{"formula": "molybdenum rhenium selenide MoReSe4", "case": "two-dimensional structure, uniaxial ε = +0.5% along the shortest lattice translation", "xc": "r2SCAN", "lattice constant a [Å]": 3.278, "lattice constant b [Å]": 5.792, "mean distance to the nearest neighbour [Å]": 2.510, "height between the outermost atoms [Å]": 3.494, "shortest distance from Se to its first shell of neighbours [Å]": 2.489, "longest distance from Se to its first shell of neighbours [Å]": 2.595}
{"formula": "lithium cadmium telluride Li2CdTe2", "sg": "No. 11", "case": "external pressure of 0.5 GPa", "xc": "r2SCAN", "lattice constant a [Å]": 4.520, "lattice constant b [Å]": 4.491, "lattice constant c [Å]": 13.20, "density [g/cm³]": 4.732, "mean distance to the nearest neighbour [Å]": 2.818, "shortest distance from Te to its first shell of neighbours [Å]": 2.759}
{"formula": "chromium nickel antimonide CrNi6Sb", "sg": "No. 123", "case": "+0.8% axial strain in the [110] direction", "xc": "PBEsol", "lattice constant a [Å]": 3.614, "lattice constant c [Å]": 7.112, "density [g/cm³]": 9.404, "mean distance to the nearest neighbour [Å]": 2.480, "shortest distance from Sb to its first shell of neighbours [Å]": 2.544, "longest distance from Sb to its first shell of neighbours [Å]": 2.613}
{"formula": "C18H12ClN3O3", "sg": "P-1", "xc": "rVV10", "lattice constant a [Å]": 5.690, "lattice constant b [Å]": 7.342, "lattice constant c [Å]": 17.99, "density [g/cm³]": 1.604, "mean distance to the nearest neighbour [Å]": 1.206, "shortest distance from Cl to its first shell of neighbours [Å]": 1.765, "measured": "a = 5.882, b = 7.542, c = 18.054 Å (single crystal, 293 K, single-crystal X-ray diffraction, on the paper's own axes)"}
{"formula": "MoPtPdSi3", "sg": "P4mm", "case": "at 20 GPa", "xc": "r2SCAN", "lattice constant a [Å]": 3.031, "lattice constant c [Å]": 8.421, "density [g/cm³]": 10.34, "mean distance to the nearest neighbour [Å]": 2.524, "mean distance from the Mo site to its 8 nearest neighbours [Å]": 2.513}
{"formula": "ordered Ge0.5Si2.5N4", "sg": "No. 216", "xc": "PBEsol", "lattice constant a [Å]": 7.821, "density [g/cm³]": 4.513, "mean distance to the nearest neighbour [Å]": 1.835}
{"formula": "NaCa2Ga4", "sg": "Immm", "case": "-1.5% biaxial strain in the (100) plane", "xc": "r2SCAN", "lattice constant a [Å]": 4.083, "lattice constant b [Å]": 4.319, "lattice constant c [Å]": 18.94, "density [g/cm³]": 3.799, "mean distance to the nearest neighbour [Å]": 2.773, "shortest distance from Ca to its first shell of neighbours [Å]": 3.096}
{"formula": "Ge9C7", "sg": "No. 156", "xc": "r2SCAN+rVV10", "lattice constant a [Å]": 2.932, "lattice constant c [Å]": 29.36, "density [g/cm³]": 5.602, "mean distance to the nearest neighbour [Å]": 1.965}